Simulation summary

Calculations on Al<sub>3</sub>Ga<sub>2</sub>InAs<sub>6</sub> (Pm) with PET-OMat-S+D3(BJ) (machine-learned potential) yield a formation energy of -0.3 eV per atom.

With DFT (r2SCAN), we obtain for TeSiO4 (Cmmm) (remark: doubtful: it includes the strain energy of another functional's geometry) a formation energy of -1.6 eV per atom.

With PET-MAD-S 1.6 (machine-learned potential), we obtain for Pd<sub>2</sub>Si (P-62m) (-1.2% uniaxial deformation along [1-100]) a volume of 14 Å³ per atom. When unstrained Pd2Si (P-62m) is measured, the volume is 13.94 Å³/atom (diffraction).

Calculations on 2H-SiGe (+1.2% biaxial strain parallel to (0001)) with DFT (r2SCAN) yield a strain normal to the (0001) plane of -0.279 %.

With DFT-PBE, we obtain for ZrTi2GeO8 (P-1) a volume of 11 Å³ per atom.

With DFT-PBE, we obtain for B2 AlCo an elastic constant C44 of 142.5 GPa, a Poisson's ratio (Hill average) of 0.247, a longitudinal speed of sound in a polycrystal of 7.298 km/s, a transverse speed of sound in a polycrystal of 4.229 km/s and an elastic Debye temperature of 617.8 K. When AlCo (Pm-3m) is measured, the Debye temperature is 630 K (calorimetric, adiabatic low-temperature calorimetry).

With MACE-MPA-0 (machine-learned potential), we obtain for lautite (CuAsS) (Pnma) (+0.75% biaxial strain in the (001) plane) a volume of 20 Å³ per atom. In experiments on unstrained CuAsS (Pnma), the volume is 19.35 Å³/atom (298 K, diffraction).

Calculations on GaInSSe (R3m) (+0.8% biaxial strain parallel to (0001)) with PBE+D3(BJ) yield a strain normal to the (0001) plane of -0.534 %.

Calculations on WVSi<sub>4</sub> (C2/m) (+2% biaxial strain parallel to (001)) with DFT-PBE yield a longest distance from V to its first shell of neighbours of 2.674 Å and a strain normal to the (001) plane of -1.190 %.

With HSE06@PBE, we obtain for GaN (P63/mmc) a computed band gap of 2.2 eV. In experiments on GaN (wurtzite, P63mc), the band gap is 3.44 eV (300 K).

Calculations on MnVPb<sub>3</sub>O<sub>8</sub> (R3m) with LDA+U (remark: doubtful) yield a mean electron effective mass of 0.77 electron masses.

With PET-OMat-S+D3(BJ) (machine-learned potential), we obtain for Ga<sub>2</sub>In<sub>2</sub>P<sub>3</sub>Sb (Cmm2) (atomic ordering with Ima2 symmetry) a shear modulus (Hill average) of 31.86 GPa, a Young's modulus (Hill average) of 81.71 GPa, a highest zone-centre vibration of the computed cell of 324.7 cm⁻¹ and an energy relative to the Amm2 order of -2.949 meV/atom.

With DFT-PBE, we obtain for InCuPd (P3m1) (keeping the AuCuIn lattice) a mean distance to the nearest neighbour of 2.742 Å and a mean distance from the Pd site to its 11 nearest neighbours of 2.965 Å.

Calculations on cubic PbTiO3 (Pm-3m) (started as Pmmm) with PW91 yield an energy relative to the Pm-3m structure of 0.00 meV/atom.

Calculations on TaTiSi2 (R-3m) (-2% biaxial strain in the (0001) plane) with DFT-PBEsol yield a volume of 16 Å³ per atom.

With PET-OMAD-S (machine-learned potential), we obtain for Sn2SbBr (P-6m2) a formation energy of -0.3 eV per atom.